{"formula": "GeTiSe₃", "sg": "#148", "xc": "MS0", "calculated E_g [eV]": 0.0}
{"formula": "CuAg₉", "sg": "#12", "case": "+2% uniaxial strain along [001]", "xc": "PET-OMat-S (machine-learned potential)", "strain-induced change in total energy [meV per atom]": 0.836, "uniaxial tensile stress (negative in compression) [GPa]": 0.671}
{"formula": "V₅Ba₅O₁₄", "sg": "#164", "xc": "r2SCAN", "unit-cell parameter a [Å]": 5.774, "c [Å]": 12.04, "crystallographic density D_x [g/cm³]": 5.564, "average nearest-neighbor distance [Å]": 2.037, "shortest bond length from V to its first coordination sphere [Å]": 1.702, "first-shell V bond distance (max.) [Å]": 2.077, "observed": "a = 5.78, c = 11.897 Å (powder, Guinier XRD)"}
{"formula": "VNb₁₀", "sg": "#12", "xc": "HSE06", "remark": "doubtful: the cells may differ in a second way, such as a distortion that only some of them made, so their differences needn't come from the stated change", "N(E) within ~0.4 eV of E_F [states/eV per atom]": 1.051}
{"formula": "SnHgCu₂S₄", "sg": "#121", "case": "-2% biaxial strain in the (001) plane", "xc": "HSE06", "calculated E_g [eV]": 0.8, "observed": "unstrained SnHgCu2S4 (I-42m): band gap = 0.9 eV (powder, diffuse reflectance)"}
{"formula": "GaCu₈Ca₄GeAs₆", "sg": "#121", "xc": "r2SCAN+SOC", "remark": "doubtful", "N(E) within ~0.4 eV of E_F [states/eV per atom]": 0.296}
{"formula": "Al₃CoW₄", "sg": "#8", "case": "on the lattice of Ti4CoAl3", "xc": "HSE06", "N(E) within ~0.2 eV of E_F [states/eV per atom]": 0.337, "spin polarization P close to the Fermi level [%]": 11.85, "maximum local spin moment [μB]": 1.969}
{"formula": "TaScPb₂O₆", "sg": "#25", "xc": "PBEsol", "effective mass of electrons [m_0]": 0.32}
{"formula": "SnCu₆", "sg": "#166", "xc": "GFN1-xTB (tight binding)", "volume per atom [Å³ per atom]": 14}
{"formula": "BeRbSb", "sg": "#194", "xc": "PET-OMAD-S (machine-learned potential)", "lowest optical phonon frequency at Γ (imaginary shown as negative) [1/cm]": 45.78}
{"formula": "MnK₃Cl₅", "sg": "#140", "case": "spins ferromagnetic", "xc": "HSE06", "net magnetic moment μ [Bohr magnetons per atom]": 0.6}
{"formula": "Zn₃Cd₂Se₃Te₂", "sg": "#8", "xc": "PET-OMAD-S+D3(BJ) (machine-learned potential)", "lowest optical phonon frequency at Γ (imaginary shown as negative) [1/cm]": 34.75}